Calculated properties

Al8NP7 (P-4m2), at 3 GPa by r2SCAN meta-GGA (remark: without LO-TO splitting) → top optical phonon 569 cm-1
tetragonal La2O2Te (I4/mmm), +1.5% uniaxial strain parallel to [110] by DFT (PBEsol) (remark: without LO-TO splitting) → top optical phonon 423 cm-1
orthorhombic SiO2 (Ibam), -2.4% uniaxial strain parallel to [100] by DFT (PBEsol) (remark: without LO-TO splitting) → top optical phonon 1201 cm-1; vs lab value: unstrained SiO2 (rutile (stishovite), P42/mnm): highest zone-centre phonon 967 cm⁻¹ (Raman scattering)
hexagonal Au2C (P63/mmc), same cell size and shape as Au2B by r2SCAN meta-GGA (remark: without LO-TO splitting) → top optical phonon 240 cm-1
tetragonal ScTiInAl (I4/mmm) by HSE06 hybrid DFT (remark: without LO-TO splitting) → top optical phonon 302 cm-1
In4S2Te3Se (P1), +1% biaxial strain in the (010) plane by HSE06 hybrid DFT (remark: without LO-TO splitting) → top optical phonon 343 cm-1
tetragonal SrAuCuGe2 (I-4m2), +2.25% equibiaxial strain in (001) by PET-OMat-S (machine-learned potential) (remark: without LO-TO splitting) → top optical phonon 201 cm-1
monoclinic In3AsS3 (Cm) by PET-OMAD-S (machine-learned potential) (remark: without LO-TO splitting) → top optical phonon 336 cm-1